Simulation summary

formula	symmetry	system	method	remark	result	measured
NaScSe2O6	Pnma	-	DFT-r2SCAN	-	directionally averaged hole effective mass (harmonic mean) 1.872 mₑ	-
InTe	R3m	+2.4% biaxial strain in the (0001) plane, other dimensions held	PBE+D3(BJ)	doubtful	strain energy 7.166 meV per atom	-
Ir5CoAl6	Cmmm	-2% uniaxial strain along [100]	DFT-PBE	-	d_max from Co to its first coordination shell 2.557 Å; average transverse strain 0.584 %	-
SbGa3P4	R3m	-	SevenNet-0 (machine-learned potential)	without LO-TO splitting	highest phonon wavenumber at q = 0 (without LO–TO splitting) 336 cm^-1	-
NbAs	I41md	on the lattice of NbP	SevenNet-l3i5 (machine-learned potential)	-	stiffness matrix element C44 75.20 GPa; Poisson's ratio (Hill) 0.369; speed of sound (longitudinal, polycrystalline) 6.745 km/s; isotropic aggregate V_S 3.073 km/s; elastic-constant Debye temperature T_D 408.2 K	unstrained NbAs (Weyl semimetal phase, I41md): Debye temperature 450 K (single crystal, calorimetric, thermal relaxation calorimetry)
GeSe	-	two-dimensional crystal	PW91	-	calculated E_g (direct) 1.163 eV	-
WSn2	P6222	-	TPSS	doubtful: it includes the strain energy of another functional's geometry	formation energy 0.42 eV/atom	-
KNa3In2Al2	P-4m2	-0.5% uniaxial strain along [110]	DFT-PBEsol	-	lattice parameter along the a axis 5.126 Å; c-axis lattice parameter 7.297 Å; D_calc 3.392 g/cm³; average nearest-neighbor distance 3.125 Å; min. Al–1NN distance 3.104 Å; d_max from Al to its first coordination shell 3.779 Å	-
VSnTe4	P-3m1	-	WC	-	magnetic moment per atom 0.23 Bohr magnetons per atom	-
Ge5C3	P-43m	-1% uniaxial strain along [001]	DFT-PBE	-	volume per atom 14.8 A^3/atom	-
HfWTi2O8	Pm	-4.5% uniaxial strain along [100]	r²SCAN+rVV10	-	DOS near E_F (about ±0.4 eV) 0.481 states/eV per atom	-
MgZn2O3	P3m1	at 4 GPa	DFT-PBE	-	lattice parameter along the a axis 3.239 Å; c-axis lattice parameter 7.889 Å; D_calc 4.706 g/cm³; average nearest-neighbor distance 1.975 Å; min. O–1NN distance 1.967 Å; d_max from O to its first coordination shell 1.988 Å	-